DFT results

ordered In0.5Ga0.25Al0.25Sb0.75As0.25 in P1, -1% biaxial strain in the (001) plane | PBEsol+D3 (remark: doubtful: the gap is so narrow that the bands may be crossed or inverted) | calculated smallest direct gap: 0.092 eV
TiCo5 in P-62m | r²SCAN (remark: doubtful) | density of states within about 0.2 eV of the Fermi level: 0.910 states/eV per atom | spin polarisation near the Fermi level: -57.81 % | largest spin moment on one atom: 1.549 μB
Pd5Mg in Cmmm | GGA-PBEsol | volume: 14.7 Å³/atom
SbGaSSe2 in R3m | rVV10 (remark: without LO-TO splitting) | highest zone-center phonon frequency: 365 cm-1
CuPtF6 in R-3, +1% uniaxial strain along [0001] | r²SCAN | mean transverse strain: -0.505 %
Cd6S2SeTe3 in P3m1 | r²SCAN | volume: 30.7 Å³/atom
ordered Mg0.25Cd0.25Zn0.5Se in I-42m | MGGAC | hole mass (harmonic mean over directions): 0.439 m_e
YWO4 in Cmmm, -2% biaxial strain in the (001) plane | PET-OMAD-S (machine-learned potential) (remark: without LO-TO splitting) | highest zone-center phonon frequency: 804 cm-1
Fe3Zn in Pm-3m | HISS | calculated band gap: 0.00 eV
ScCu4Al in F-43m | r²SCAN (remark: without LO-TO splitting) | highest zone-center phonon frequency: 340 cm-1
Ba2AuO2I in R-3m | DSH | calculated smallest direct gap: 4.847 eV
KSc2BiO6 in R3, at 8 GPa | GW (G0W0@HSE06) | calculated band gap: 3.69 eV
AlNbO4 in Pnc2 | RPA@r2SCAN | formation energy: -3.00 eV/atom
ordered Ba0.5Ca0.5CO3 in P21/m | B1WC | calculated band gap: 6.46 eV
Ga2AsTe in R-3m | OFR2 | volume: 21.2 Å³/atom
ordered Ga0.5Al0.5N in R-3m | GGA-PBEsol (remark: without LO-TO splitting) | highest zone-center phonon frequency: 755 cm-1
Ti5Pd in P4/mmm | GGA-PBEsol (remark: without LO-TO splitting) | highest zone-center phonon frequency: 269 cm-1
B1 KF, -0.8% biaxial strain in the (111) plane | PET-OMAD-S (machine-learned potential) | volume: 18.5 Å³/atom; vs experiment: unstrained KF (Fm-3m): volume = 19.11 Å³/atom (diffraction)
RbVSe2 in I-4m2 | WC | net magnetic moment: 0.50 μB/atom
ordered CdSe0.5S0.5 in Cmmm | PBEsol+D3(BJ) (remark: doubtful) | mean electronic relative permittivity: 6.755 | long-wavelength refractive index (mean over directions): 2.599; vs experiment: CdSe0.5S0.5 (alloy, P63mc): refractive index = 2.35 (film, transmission)
NaSr2LaSe4 in P2/m, on the lattice of NaSr2LaS4 | r²SCAN | lowest optical phonon at the zone centre (negative if imaginary): 60.94 cm⁻¹
GeSi3C4 in P-4m2, +1.5% uniaxial strain along [001] | GGA-PBEsol | calculated smallest direct gap: 1.441 eV
K2HgSnSe4 in I-42m, at 2 GPa | r²SCAN | lowest optical phonon at the zone centre (negative if imaginary): 36.79 cm⁻¹ | mean electronic relative permittivity: 6.148 | long-wavelength refractive index (mean over directions): 2.480 | birefringence (extraordinary less ordinary index): 0.485
BaCa8AsP5 in P1 | r²SCAN | volume: 28.4 Å³/atom